Computed values

Cd$_2$Mg$_2$S$_3$Se (Cm) | revM06 | calculated band gap 4.4 eV
HfInRu$_2$ (Fm$\bar{3}$m) | rev-vdW-DF2 | calculated band gap 0.0 eV
NaBeAs (P-6m2) | r²SCAN | calculated band gap 0.9 eV
CuIn$_3$Sb$_2$Te$_2$ (P$\bar{4}$m2) | BEEF-vdW | calculated band gap 0.0 eV
Ge$_2$O$_8$TiZr (Imm2), lattice parameters set to Hf$_2$ZrTiO$_8$ values | HISS | calculated band gap 3.5 eV
Zn3CdSe4 (P-43m) | HSE | calculated band gap 2.1 eV [experimental value: Zn3CdSe4 (alloy, F-43m): band gap = 2.46 eV (film, 15 K, photoluminescence)]
Ca2SSe (R-3m), +1.5% biaxial strain in the (0001) plane | WC | calculated band gap 2.0 eV
In$_3$N$_7$Sc$_4$ (R$\bar{3}$m) | HSE | calculated band gap 1.6 eV